DFT results

r²SCAN run on NbTi3B4 (Cm) finished: density of states within about 0.4 eV of the Fermi energy = 0.432 states/eV per atom, frequency of the highest optical mode at Γ in the computed cell = 730.5 cm-1, mixing energy relative to NbB and TiB in the Cmcm structure = -6.625 meV per atom
GGA-PBEsol run on Y2MgO4 (Imma) finished: bulk modulus B = 132 GPa
PET-MAD-S 1.6 (machine-learned potential) run on Sc4As3S (Cmmm), (001)-plane biaxial strain: +2% finished: E(ε) − E(0) = 8.509 meV per atom, mean in-plane normal stress in the tension-positive convention = 3.287 GPa
vdW-DF3-opt2 run on Ti3Zr3Ge2P (P-62m) finished: mean atomic volume = 17.3 Å3/atom
PET-OMAD-S (machine-learned potential) run on Al2InP2Sb (Cm) finished: wavenumber of the lowest-lying optical phonon at the Brillouin zone centre (negative if imaginary) = 63.46 cm-1, average κL at room temperature = 17.98 W m-1 K-1, average κL at room temperature (isotopically pure) = 18.09 W m-1 K-1
GFN1-xTB (tight binding) run on r-BN, (0001)-plane biaxial strain: -1.5% finished: theoretical bandgap = 4.14 eV [expt.: unstrained BN (3-layer polytype, R3m): optical gap 5.95 eV (8 K, micro-photoluminescence)]
PET-MAD-S 1.6 (machine-learned potential) run on ScGe (Cmcm), +0.8% biaxial strain in the (001) plane (remark: without LO-TO splitting) finished: highest optical phonon frequency at Γ = 261 cm-1
PBEsol+D3 run on Li2KSb (Pmmn) finished: mean atomic volume = 25.8 Å3/atom
HSE run on zinc-blende HgTe, +1% [111] uniaxial strain finished: E(ε) − E(0) = 0.086 meV per atom, σ (uniaxial, tension positive) = 0.555 GPa
GGA-PBEsol run on TaCuAg2Te4 (P-42m), at 1.5 GPa finished: wavenumber of the lowest-lying optical phonon at the Brillouin zone centre (negative if imaginary) = 38.83 cm-1, ε∞ (isotropic average) = 9.047, mean long-wavelength refractive index = 3.008
HSE run on TaZrSi (P4/nmm) finished: density of states within about 0.2 eV of the Fermi energy = 0.340 states/eV per atom
HSEsol run on TiHfSe4 (P2/m), (100)-plane biaxial strain: +1% finished: theoretical bandgap = 0.54 eV
MACE-MPA-0 (machine-learned potential) run on Al4NSb3 (I-42m), [110] axis strained by +4.5%, remaining dimensions unchanged finished: E(ε) − E(0) = 15.08 meV per atom, σ (uniaxial, tension positive) = 4.361 GPa
SCAN+rVV10 run on InGeGaTe3 (I4mm), +2% biaxial strain in the (100) plane (remark: doubtful: the average over energy may be far from the value at the Fermi level itself, and can even change the other way) finished: density of states within about 0.2 eV of the Fermi energy = 0.325 states/eV per atom
PET-OMAD-S (machine-learned potential) run on AlHfZn4 (P6/mmm) (remark: without LO-TO splitting) finished: highest optical phonon frequency at Γ = 288 cm-1
HSE run on WV2C2Si (P63/mmc) finished: bulk modulus B = 261 GPa
r²SCAN+rVV10 run on Sn2ScLiO6 (R3), [0001] axis strained by +2.4%, remaining dimensions unchanged finished: E(ε) − E(0) = 4.929 meV per atom, σ (uniaxial, tension positive) = 5.721 GPa
HSE06+D3(BJ) run on Ti2ZrSe6 (P-3m1), -1.2% [1-100] uniaxial strain finished: mean atomic volume = 21.2 Å3/atom
r²SCAN+D3(BJ)-ATM run on AlSr2AsO6 (Fm-3m), -1% [111] uniaxial strain finished: wavenumber of the lowest-lying optical phonon at the Brillouin zone centre (negative if imaginary) = 125.6 cm-1, ε∞ (isotropic average) = 3.781, mean long-wavelength refractive index = 1.944, signed birefringence (nε − nω) = -0.004
GGA-PBEsol run on Sc2MgSe4 (I-42m) finished: mean atomic volume = 28.3 Å3/atom
N12 run on Ag2SrBaSe3 (Cm) finished: ΔEf = -1.06 eV/atom
PBEsol+DMFT run on VS2 (R-3m) finished: maximum long-time d-shell magnetic moment in the paramagnetic phase = 0.451 μ_B, max. d-shell μ_inst = 1.833 μ_B, QP mass enhancement = 1.448
r²SCAN run on La2ScAlO6 (P-6m2) (remark: without LO-TO splitting) finished: highest optical phonon frequency at Γ = 701 cm-1
r²SCAN+SOC run on ScAg5 (P-62m) finished: ΔEf = -0.11 eV/atom